Crystal, Symmetry, System, Method, Remark, V/N [Å³/atom], measured
NaFeO2, C2/m, -, PBE, -, 10.9, NaFeO2 (Pna21): volume = 13.60 Å³/atom (diffraction)
Ge3O4Se2, #5, -, PBE, -, 20.5, -
ordered GeSe0.5Te0.5, #11, -, r2SCAN+rVV10, -, 26.1, -
orthorhombic LaTiO3, Pnma, +0.75% biaxial strain in the (001) plane, PET-OMat-S (machine-learned potential), -, 12.7, unstrained LaTiO3 (Pnma): volume = 12.52 Å³/atom (diffraction)
C3Ta2V, #164, -, rev-vdW-DF2, -, 10.4, -
Ge4Nb3Sn, #25, -, MACE-MPA-0 (machine-learned potential), -, 20.6, -
NbP, #109, "biaxial ε_∥ = +1%, (001) plane", PBEsol, -, 15.7, -
C6Nb2SrTa, #8, "biaxial ε_∥ = -2.4%, (010) plane", PBE, -, 12.4, -
baddeleyite-type TiO2, P21/c, -1% biaxial strain in the (010) plane, revPBE, -, 10.0, unstrained TiO2 (P21/c): volume = 8.68 Å³/atom (diffraction)
Ca3O4Zn, #123, -, SevenNet-l3i5 (machine-learned potential), -, 13.2, -
PbCaSn2O6, P4/mmm, at 4 GPa, PBE, -, 13.4, -
AlPSb2Te5, #156, -, rev-vdW-DF2, -, 28.8, -
ordered Hf0.5Ti0.5O2, #47, -, PBEsol, -, 11.5, -
Sn2Ge5Si5, P3m1, +3% uniaxial strain along [11-20], PBEsol, -, 24.0, -
TiMoRuCo, Pmmm, -, MACE-MPA-0 (machine-learned potential), -, 14.0, -
N11Si6Y3, #100, -, r²SCAN, -, 11.9, -
ZrTiPt2Si4, Pm, -1.5% biaxial strain in the (010) plane, PET-MAD-S 1.6 (machine-learned potential), -, 14.9, -
Al2AsInSb2, #156, -, LDA, -, 28.4, -
L12 LaSn3, Pm-3m, -, PBEsol, -, 27.0, volume = 27.17 Å³/atom (diffraction)
ordered Ga0.25Al0.75S, #121, -, PBEsol, -, 19.7, -
AlB3N2Sb2, #160, -, MACE-MPA-0 (machine-learned potential), doubtful: it relaxed to a cell whose proportions differ from the given one's by over 8%, 13.1, -
T2-phase NaNbO3, -, -, MACE-MPA-0 (machine-learned potential), -, 12.5, NaNbO3 (Pbcm): volume = 11.88 Å³/atom (diffraction)
MnCoNi, P3m1, -1.5% biaxial strain in the (0001) plane, MEAM (force field), -, 11.2, -
TiSi2, Fm-3m, -, r²SCAN, -, 17.3, TiSi2 (Fddd): volume = 14.14 Å³/atom (diffraction)
SiO2, P6222, +3% biaxial strain in the (0001) plane, PET-OMat-S (machine-learned potential), -, 14.3, unstrained SiO2 (P6222): volume = 13.23 Å³/atom (diffraction)
AgMg14Sb, #187, -, SevenNet-l3i5 (machine-learned potential), -, 22.4, -
Ga2In2Se3Te, #156, -, PET-MAD-S 1.6+D3(BJ) (machine-learned potential), -, 28.4, -
ordered Zr0.125Ti0.875N, #12, -, PBEsol, -, 9.6, -
Ge2TaZr, #71, -, PBE, -, 18.1, -
Ge2O6SnTi, #38, -, SevenNet-l3i5 (machine-learned potential), -, 13.5, -
PbSi7C4Ge4, P3m1, at 7.5 GPa, PBEsol, -, 14.3, -
Ag2H8SiZn, #156, -, r2SCAN+D3(BJ), -, 13.6, -